{"formula": "rhombohedral Cs2Pb2S3", "sg": "R32", "xc": "HSE06 hybrid DFT", "calculated lowest direct bandgap [eV]": 1.66}
{"formula": "SrHfS4", "sg": "P42/mmc", "xc": "HSE06 hybrid DFT", "calculated lowest direct bandgap [eV]": 1.07}
{"formula": "trigonal Br6GeTl2", "sg": "P-3m1", "xc": "HSE06 hybrid DFT", "calculated lowest direct bandgap [eV]": 1.49}
{"formula": "tetragonal Mg2Se4Sn", "sg": "I-4", "xc": "HSE06 hybrid DFT", "calculated lowest direct bandgap [eV]": 2.34}
{"formula": "B-type diterbium trioxide", "xc": "HSE06 hybrid DFT", "remark": "4f levels left out", "calculated lowest direct bandgap [eV]": 5.74, "experiment": "Tb2O3 (Ia-3): band gap = 3.8 eV"}
{"formula": "cubic Bi4Pd3Zr3", "sg": "I-43d", "xc": "HSE06 hybrid DFT", "calculated lowest direct bandgap [eV]": 1.02}
{"formula": "monoclinic FeMnO6Sm2", "sg": "P21/c", "xc": "r2SCAN meta-GGA", "remark": "4f levels left out", "calculated lowest direct bandgap [eV]": 0.55}
{"formula": "tetragonal Cu2S4Tl2Zr", "sg": "P42/mcm", "xc": "HSE06 hybrid DFT", "calculated lowest direct bandgap [eV]": 2.40}
{"formula": "monoclinic Fe3NaO5", "sg": "Cc", "xc": "DFT (PBE)", "calculated lowest direct bandgap [eV]": 0.91}
{"formula": "alpha-divanadium pentoxide", "sg": "Pmmn", "xc": "HSE06 hybrid DFT", "calculated lowest direct bandgap [eV]": 3.67, "experiment": "smallest direct gap = 2.3 eV (powder, diffuse reflectance)"}
{"formula": "Be3HCl5", "sg": "Cc", "xc": "HSE06 hybrid DFT", "calculated lowest direct bandgap [eV]": 6.80}
{"formula": "trigonal CuLuS2", "sg": "P3m1", "xc": "HSE06 hybrid DFT", "calculated lowest direct bandgap [eV]": 3.13}
{"formula": "hexagonal B2Ba3Dy2O9", "sg": "P63/mmc", "xc": "HSE06 hybrid DFT", "remark": "4f levels left out", "calculated lowest direct bandgap [eV]": 4.83}
{"formula": "tetragonal AlF6RbSr", "sg": "I-4", "xc": "HSE06 hybrid DFT", "calculated lowest direct bandgap [eV]": 9.14, "density ρ [g/cm^3]": 3.75}
{"formula": "SrCuF5", "sg": "C2/c", "xc": "r2SCAN meta-GGA", "calculated lowest direct bandgap [eV]": 1.37}
{"formula": "HfOS", "sg": "P3m1", "xc": "HSE06 hybrid DFT", "calculated lowest direct bandgap [eV]": 3.64}
{"formula": "orthorhombic AlO6Y3", "sg": "Cmc21", "xc": "DFT (PBE)", "calculated lowest direct bandgap [eV]": 4.56}
{"formula": "orthorhombic Ag2INaS", "sg": "Fmm2", "xc": "HSE06 hybrid DFT", "calculated lowest direct bandgap [eV]": 1.84}
{"formula": "monoclinic AgBO2 (silver metaborate)", "sg": "P21/c", "xc": "r2SCAN+rVV10", "calculated lowest direct bandgap [eV]": 1.82}
{"formula": "Bi2O2(TeO3)", "sg": "Cm", "xc": "r2SCANh", "calculated lowest direct bandgap [eV]": 3.76, "density ρ [g/cm^3]": 7.98, "ΔE vs. competing phases [meV atom⁻¹]": 71, "experiment": "Bi2O2(TeO3) (Aem2): band gap = 3.21 eV; Bi2O2(TeO3) (smirnite, Aem2): density = 7.78 g/cm³ (specific gravity)"}
{"formula": "BaSr3S2F4", "sg": "Pm", "xc": "HSE06 hybrid DFT", "calculated lowest direct bandgap [eV]": 4.60, "density ρ [g/cm^3]": 4.12}
{"formula": "RbNaHfF6", "sg": "F-43m", "xc": "HSE06 hybrid DFT", "calculated lowest direct bandgap [eV]": 9.46}
{"formula": "GeSiH2Cl6", "sg": "Pmn21", "xc": "PBE0", "calculated lowest direct bandgap [eV]": 7.45, "density ρ [g/cm^3]": 1.57}
{"formula": "NaSnAs", "sg": "P63mc", "xc": "HSEsol", "calculated lowest direct bandgap [eV]": 1.10, "density ρ [g/cm^3]": 4.49, "ΔE vs. competing phases [meV atom⁻¹]": -26, "experiment": "smallest direct gap = 0.76 eV (powder, diffuse reflectance)"}
{"formula": "monoclinic ClLuSe", "sg": "P21/m", "xc": "r2SCAN meta-GGA", "calculated lowest direct bandgap [eV]": 2.61}
{"formula": "triclinic CrLiMo2O8", "sg": "P1", "xc": "r2SCAN+U", "calculated lowest direct bandgap [eV]": 2.42}
{"formula": "cubic Cs3PS4", "sg": "I-43m", "xc": "HSE06 hybrid DFT", "calculated lowest direct bandgap [eV]": 3.88}
{"formula": "Be(NH2)Br", "sg": "C2221", "xc": "HSE06 hybrid DFT", "calculated lowest direct bandgap [eV]": 6.34}
{"formula": "orthorhombic CaN2Ti", "sg": "Pmmn", "case": "no spin", "xc": "r2SCAN meta-GGA", "calculated lowest direct bandgap [eV]": 1.09}
{"formula": "rhombohedral LiSbO3 (lithium metaantimonate)", "sg": "R-3", "xc": "HSE06 hybrid DFT", "calculated lowest direct bandgap [eV]": 5.23, "density ρ [g/cm^3]": 5.13, "ΔE vs. competing phases [meV atom⁻¹]": 25}
{"formula": "orthorhombic As2Cs2LaLi", "sg": "Ibam", "xc": "HSE06 hybrid DFT", "calculated lowest direct bandgap [eV]": 1.74}
{"formula": "tetragonal AsAu2Rb", "sg": "I41/amd", "xc": "HSE06 hybrid DFT", "calculated lowest direct bandgap [eV]": 1.10}